Calculated properties

1. Ta5Ni in Cmmm: SCAN (remark: doubtful: it includes the strain energy of another functional's geometry) relative energy vs. the P4/mmm polymorph 4.07 meV atom⁻¹
2. Ti4GaC2O in P-6m2: MACE-MPA-0 (machine-learned potential) (remark: without LO-TO splitting) ω_max(Γ) 526 cm-1
3. Ta5Cr3 in P4/mmm: DFT-PBEsol (remark: without LO-TO splitting) ω_max(Γ) 275 cm-1
4. hexagonal Y2O3 in P-3m1, -2.4% uniaxial strain along [1-100]: DFT-r2SCAN directional harmonic mean hole mass ⟨1/mh*⟩⁻¹ 0.943 mₑ, strain energy 2.555 meV atom⁻¹, axial stress under uniaxial loading (tensile positive) -2.577 GPa
5. AlMo5 in Cmmm: DFT-PBEsol average volume per atom 15.2 Å^3/atom
6. Nb4TiC3 in P63/mmc, at 4 GPa: PBEsol+DMFT calculated band gap 0.00 eV
7. PdTe in Fm-3m: DFT-r2SCAN average volume per atom 21.6 Å^3/atom [lab value: PdTe (P63/mmc): volume = 21.17 Å³/atom (diffraction)]
8. CoCuIn in I4mm, at 8 GPa: BEEF-vdW density of electronic states g(E) within roughly 0.2 eV on either side of the Fermi level 0.637 states/eV per atom, Fermi velocity averaged over the Fermi surface 3.158 10⁵ m/s
9. MgHfZrAg in P4mm: TM average volume per atom 20.5 Å^3/atom
10. BiSb3Se3 in R-3m: r2SCAN+D3(BJ) formation energy per atom -0.24 eV/atom
11. TiPt2Se6 in C2/m: HSE06+D3(BJ) calculated band gap 0.61 eV
12. KHg4Bi3 in P4/mmm, -1.5% biaxial strain in the (001) plane: PET-OMat-S (machine-learned potential) strain energy 1.445 meV atom⁻¹, mean in-plane stress σ∥ (positive = tensile) -0.410 GPa
13. Cu6MnO8 in Fm-3m: DFT (LDA) net magnetic moment μ 0.14 μB per atom
14. La4Sc4Ge4CN in Cmmm, +2.4% uniaxial strain along [100]: DFT-PBEsol density of electronic states g(E) within roughly 0.4 eV on either side of the Fermi level 0.504 states/eV per atom, strain energy 6.740 meV atom⁻¹, axial stress under uniaxial loading (tensile positive) 4.181 GPa
15. Nb6FeSn2 in P-62m: DFT-HSE06 formation energy per atom 0.00 eV/atom
16. Ba3NiRu2Ir3As6 in F222, -1.2% biaxial strain in the (100) plane: DFT-PBEsol average volume per atom 20.3 Å^3/atom
17. HfNbS4 in P-3m1, +2.4% uniaxial strain along [1-100], other dimensions held: DFT (LDA) density of electronic states g(E) within roughly 0.4 eV on either side of the Fermi level 0.383 states/eV per atom
18. MgGeF6 in P-31c: SevenNet-0 (machine-learned potential) elastic stiffness c44 44.96 GPa, polycrystalline Poisson's ratio ν (Hill average) 0.156, polycrystalline P-wave velocity 4.879 km s⁻¹, polycrystalline transverse sound velocity 3.114 km s⁻¹, θD^el 443.3 K
19. YBO2Se in Cmc21, +1.2% uniaxial strain along [010]: DFT-r2SCAN electron effective mass 1.63 mₑ
20. YCu2As2Te2O4 in I4/mmm: rev-vdW-DF2 density of electronic states g(E) within roughly 0.4 eV on either side of the Fermi level 0.184 states/eV per atom
21. NbCoNiAl in F-43m: SevenNet-l3i5 (machine-learned potential) formation energy per atom -0.45 eV/atom
22. LiP3O8 in C2/m: DFT-PBEsol formation energy per atom -2.16 eV/atom
23. Rb2LiAsF6 in Fm-3m, -3.6% uniaxial strain along [001], other dimensions held: DFT-HSE06 ⟨dNN⟩ 2.218 angstrom, shortest As–neighbor distance in the first coordination shell 2.049 angstrom, first-shell As bond distance (max.) 2.055 angstrom
24. CaB2O4 in Cccm: DFT-PBEsol median ħω of optical transitions 12.87 eV
25. Ti3C2As in P63/mmc, -1% biaxial strain in the (10-10) plane: r2SCAN+D3(BJ) calculated band gap 0.00 eV
26. TiVNiSi3 in Amm2, on the lattice of TiNbNiSi3: DFT-r2SCAN ⟨dNN⟩ 2.528 angstrom, mean distance d_avg of the 12 nearest atoms from the V site 2.667 angstrom
27. CsAlSe2 in C2/c, on the lattice of CsGaSe2: DFT-HSE06 calculated band gap 3.75 eV
28. Mg2SiSe4 in P-3m1: MACE-MPA-0 (machine-learned potential) polycrystalline shear modulus in the Voigt-Reuss-Hill approximation 13.80 GPa, Hill-averaged Young's modulus 37.05 GPa, elastic stiffness c11 47.39 GPa, elastic stiffness c12 33.06 GPa, elastic stiffness c13 24.61 GPa, elastic stiffness c33 104.9 GPa
29. C2H6Cl5TaTe in Cmc21: HSE06+D3(BJ) calculated band gap 2.74 eV
30. Na2LiFeH6 in P-3m1: MN15-L density of electronic states g(E) within roughly 0.2 eV on either side of the Fermi level 0.459 states/eV per atom, near-EF spin polarization -100 %, maximum local spin moment 1.319 Bohr magnetons
31. C7H5Cl2NO2 in P-1: DFT (LDA) (remark: doubtful) directional harmonic mean hole mass ⟨1/mh*⟩⁻¹ 4.011 mₑ
32. ordered Ge0.8Sn0.2S0.2Te0.4Se0.4 in C2/m: DFT (LDA) (remark: doubtful: the gap is so narrow that the bands may be crossed or inverted) calculated band gap 0.13 eV